Calculated properties

When CuGe2SnO5 (P3m1) (uniaxially strained by +1.5% along [1-100]) is calculated with DFT-LDA, the computed band gap is 0.0 eV.

When PbH2 (P41212) is calculated with HSE06@PBE, the computed band gap is 1.9 eV.

When monoclinic InGaO3 (C2/m) (+3% biaxial strain in the (010) plane) is calculated with HSE06@PBE, the computed band gap is 3.1 eV. As measured, unstrained InGaO3 (β-Ga2O3 type, C2/m) has a band gap of 3.3 eV (approximate).

When aluminium arsenide ([110], [001] shear strain component = +6.75%) is calculated with HSE06@PBE, the computed band gap is 1.7 eV. When unstrained AlAs (cubic, F-43m) is measured, the band gap is 2.16 eV (indirect).

When CuPt-ordered GaP0.5As0.5 (-0.75% biaxial strain parallel to (11-20)) is calculated with HSE06@PBE, the computed band gap is 1.8 eV. Experiment gives unstrained GaP0.5As0.5 (alloy, F-43m) a band gap of 2.05 eV.

When MoSSe (P-6m2) (P-6m2 ordering, 30% unlike pairs) is calculated with PBE0@PBE, the computed band gap is 1.9 eV. When MoSSe (P3m1) is measured, the band gap is 1.96 eV (film, 1 layer, 13 K, scanning tunnelling spectroscopy).

We ran HSE06@PBE on a sheet of HfSSe (uniaxial strain of +3.2% parallel to the shortest primitive vector, no Poisson relaxation) and found that its computed band gap is 1.7 eV.

When defect chalcopyrite CdGa2Te4 (I-4) (+1.2% biaxial strain in the (001) plane) is calculated with RPBE, the computed band gap is 1.4 eV.

When Rb5PH2 (P4/mmm) is calculated with DFT (PBE), the computed band gap is 0.4 eV.

We ran r2SCAN+rVV10 on BiLaO3 (Pmm2) and found that its computed band gap is 1.4 eV.

We ran HSE06@PBE on TaPO5 (C2/c) (-1.2% biaxial strain parallel to (100)) (remark: doubtful: the k-points may have missed a band edge, or a crossing of bands) and found that its computed band gap is 5.6 eV.

When TiTaNb2N4 (P4/mmm) (at 6 GPa) is calculated with DFT (PBE), the computed band gap is 0.0 eV.